{"compound": "MgZn₃S₂Se₂", "space_group": "P3m1", "system": "under uniaxial strain of -0.75% in the [0001] direction", "method": "PBE", "lowest zone-centre optic mode frequency (negative when imaginary) [cm^-1]": 44.09}
{"compound": "Re2S3Se", "space_group": "P3m1", "method": "LDA", "E_f [eV per atom]": -0.50}
{"compound": "BeSc2P2S", "space_group": "P-6m2", "method": "rSCAN", "hole eff. mass (directional harmonic avg.) [m_e]": 0.427}
{"compound": "Fe₇Ge₄", "space_group": "P-6m2", "method": "LDA", "remark": "doubtful: it includes the strain energy of another functional's geometry", "E_f [eV per atom]": -0.11}
{"compound": "TaSi5C6", "space_group": "P3m1", "method": "PET-OMat-S (machine-learned potential)", "remark": "doubtful: the cell is unstable against strain in DFT", "bulk elastic modulus [GPa]": 202}
{"compound": "CoNi₂TeO₆", "space_group": "R3", "method": "MACE-MPA-0 (machine-learned potential)", "atomic volume [Å³ per atom]": 11.0}
{"compound": "δ2-MoN", "system": "biaxially strained by +1% in the (0001) plane", "experimental value": "unstrained MoN (P63mc): volume = 10.01 Å³/atom (diffraction)", "method": "PBEsol", "atomic volume [Å³ per atom]": 9.9}
{"compound": "ilmenite NaSbO3", "space_group": "R-3", "system": "-1% biaxial strain in the (0001) plane", "experimental value": "unstrained NaSbO3 (ilmenite, R-3): band gap = 3.6 eV", "method": "LDA", "calculated bandgap energy [eV]": 2.79}
{"compound": "α-GeTe", "space_group": "R3m", "system": "+1.5% biaxial strain in the (0001) plane", "experimental value": "GeTe (R3m): hole mass = 0.3 m_e (2e+20 carriers per cm³, density-of-states)", "method": "PBE", "hole eff. mass (directional harmonic avg.) [m_e]": 0.248, "E_strain [meV/atom]": 3.264, "average of the two in-plane principal stresses (tension taken as positive) [GPa]": 1.273}
{"compound": "SnSi₁₃", "space_group": "R3", "method": "PBEsol", "CBM effective mass [m_e]": 0.26}
{"compound": "ZrMoN2", "space_group": "P-6m2", "system": "-0.5% biaxial strain in the (0001) plane", "method": "r2SCAN", "N(E) within ~0.2 eV of EF [states/eV per atom]": 0.338, "average electron speed at the Fermi level [10⁵ m/s]": 4.715, "E_strain [meV/atom]": 1.246, "average of the two in-plane principal stresses (tension taken as positive) [GPa]": -2.994}
{"compound": "MnAl", "space_group": "Pm-3m", "experimental value": "MnAl (τ, P4/mmm): ordered moment = 1.94 μB (for Mn)", "method": "PW91", "remark": "not the ground state", "largest single-site spin moment (m_max) [μB]": 2.571}
{"compound": "Ga₃AlN₄", "space_group": "P3m1", "method": "PBEsol", "elastic constant C33 [GPa]": 380.8, "elastic constant C44 [GPa]": 94.19, "νH": 0.260, "calculated Vickers hardness (empirical relation) [GPa]": 16.55, "polycrystalline longitudinal sound velocity [km s⁻¹]": 7.885, "aggregate shear-wave velocity VS [km s⁻¹]": 4.489}
{"compound": "ZrGeO₄", "space_group": "P-4m2", "method": "PBEsol", "CBM effective mass [m_e]": 0.26}
{"compound": "CdFe₂O₄", "space_group": "I4₁/amd", "system": "strained +1.5% in shear between [110] and [001]", "method": "r2SCAN", "average nearest-neighbor distance [angstrom]": 2.048, "minimum first-shell distance around O [angstrom]": 2.028, "first-shell O bond distance (max.) [angstrom]": 2.158}
{"compound": "CuBiO₂", "space_group": "Pnma", "method": "HSE06+D3(BJ)", "calculated direct gap Eg,dir [eV]": 1.616}
{"compound": "Al₄Sb₃P", "space_group": "P-43m", "system": "uniaxial ε_[111] = +3%, ε⊥ = 0", "method": "GLLB-SC", "calculated direct gap Eg,dir [eV]": 1.601}
{"compound": "Ba₂TiZrO₆", "space_group": "P4/mmm", "system": "pressure: 6 GPa", "method": "PBEsol", "unit-cell edge length a [angstrom]": 4.052, "c lattice constant [angstrom]": 8.043, "density [g/cm³]": 6.410, "average nearest-neighbor distance [angstrom]": 2.151, "minimum first-shell distance around Zr [angstrom]": 2.026, "first-shell Zr bond distance (max.) [angstrom]": 2.097}
{"compound": "SnSiO₄", "space_group": "F-43m", "method": "PBE", "static k value": 4.5}
{"compound": "SnSi₃", "space_group": "R3m", "system": "under uniaxial strain of -1.5% in the [0001] direction", "method": "SCAN", "atomic volume [Å³ per atom]": 23.2}
{"compound": "TiVSi4", "space_group": "F222", "method": "MACE-MPA-0 (machine-learned potential)", "E_f [eV per atom]": -0.50}
{"compound": "InCuO", "space_group": "Cmme", "system": "pressure: 3 GPa", "method": "PBEsol", "N(E) within ~0.2 eV of EF [states/eV per atom]": 0.122}
{"compound": "MgZn2O3", "space_group": "P3m1", "system": "+1.5% biaxial strain in the (0001) plane", "method": "r2SCAN", "unit-cell edge length a [angstrom]": 3.302, "c lattice constant [angstrom]": 15.24, "density [g/cm³]": 4.686, "average nearest-neighbor distance [angstrom]": 1.982, "minimum first-shell distance around Mg [angstrom]": 1.972, "first-shell Mg bond distance (max.) [angstrom]": 1.984}
{"compound": "LaZrNO₂", "space_group": "Pmma", "system": "pressure: 5 GPa", "method": "revPBE", "remark": "doubtful", "hole eff. mass (directional harmonic avg.) [m_e]": 0.615}
{"compound": "brannerite CdV₂O₆", "system": "biaxially strained by +3% in the (010) plane", "method": "PBEsol", "first-shell V bond distance (max.) [angstrom]": 1.842, "out-of-plane strain normal to (010) [%]": -1.805}
{"compound": "δ′-NbN", "space_group": "P6₃/mmc", "method": "PBEsol", "remark": "doubtful", "average electron speed at the Fermi level [10⁵ m/s]": 4.780}
{"compound": "Pt₃Ag", "space_group": "Cmmm", "system": "uniaxial ε_[001] = -1.5%, ε⊥ = 0", "method": "PET-OMat-S (machine-learned potential)", "E_strain [meV/atom]": 3.971, "uniaxial normal stress (compression negative) [GPa]": -5.504}
{"compound": "antifluorite Li₂S", "space_group": "Fm-3m", "system": "biaxially strained by -1% in the (001) plane", "experimental value": "unstrained Li2S (Fm-3m): volume = 15.62 Å³/atom (diffraction)", "method": "WC", "atomic volume [Å³ per atom]": 15.3}
{"compound": "zinc-blende SnC", "method": "HSE06", "calculated bandgap energy [eV]": 1.67}
{"compound": "SiGe", "space_group": "R3m", "system": "+2.4% biaxial strain in the (0001) plane", "experimental value": "Si0.5Ge0.5 (diamond-type random alloy, Fd-3m): highest zone-centre phonon = 490 cm⁻¹ (film, 300 K, Raman scattering)", "method": "GFN1-xTB (tight binding)", "remark": "without LO-TO splitting", "maximum zone-center phonon frequency (no LO-TO splitting) [cm^-1]": 371}
{"compound": "Ag₈SeS₃", "space_group": "Pm-3m", "method": "PET-OMat-S (machine-learned potential)", "remark": "without LO-TO splitting", "maximum zone-center phonon frequency (no LO-TO splitting) [cm^-1]": 208}
{"compound": "Ru₃NiGeSi₃", "space_group": "Pm", "method": "PET-OMat-S (machine-learned potential)", "bulk elastic modulus [GPa]": 192}